Computed values

We ran r²SCAN+rVV10 on C6H2O2Br4 [P21/c] and found that its energy of formation is -0.17 eV per atom.
When Ac3Be2CrO8 [P-3m1] is calculated with r²SCAN+U, the energy of formation is -3.28 eV per atom.
We ran DFT-r2SCAN on CsPaPuO₆ [#74] and found that its energy of formation is -3.03 eV per atom.
When Fr2EuCl4 [I4/mmm] is calculated with r²SCAN+rVV10, the energy of formation is -2.50 eV per atom.
When La2Rh3IrSi4 [P-4m2] is calculated with DFT-r2SCAN, the energy of formation is -1.08 eV per atom.
When Sc₃RuAl₃Ge₂ [#189] is calculated with DFT-r2SCAN, the energy of formation is -0.85 eV per atom.
When Na₃CeI₄Br₂ [#5] is calculated with r²SCAN+U, the energy of formation is -1.70 eV per atom.
We ran DFT-r2SCAN on Li6Be3(BO3)4 [P-1] and found that its energy of formation is -2.63 eV per atom.
When Ti₁₁CuP₈ [#55] is calculated with DFT-r2SCAN, the energy of formation is -1.21 eV per atom.
We ran r²SCAN+U+rVV10 on KLi₂VCl₆ [#148] and found that its energy of formation is -1.88 eV per atom.
We ran r²SCAN+U on PbCuF₄ [#140] and found that its energy of formation is -2.23 eV per atom.
We ran r²SCAN+rVV10 on Ga₃ThBr₇ [#8] and found that its energy of formation is -1.13 eV per atom.
When Ba₃CaRe₂O₉ [#164] is calculated with DFT-r2SCAN, the energy of formation is -2.63 eV per atom.
Measurements on Ti5Si4 (P41212) find a formation enthalpy of -683 kJ/mol (mass spectrometry). We ran DFT-r2SCAN on Ti5Si4 [Pnma] and found that its energy of formation is -0.81 eV per atom.
We ran r²SCAN+rVV10 on Cs₃Tl₂Br₅Cl₂ [#139] and found that its energy of formation is -1.47 eV per atom.
As measured, In2O3 (Ia-3) has a formation enthalpy of -221.3 kcal/mol (298 K). When In2O3 [P63/mmc] is calculated with DFT-r2SCAN, the energy of formation is -1.76 eV per atom.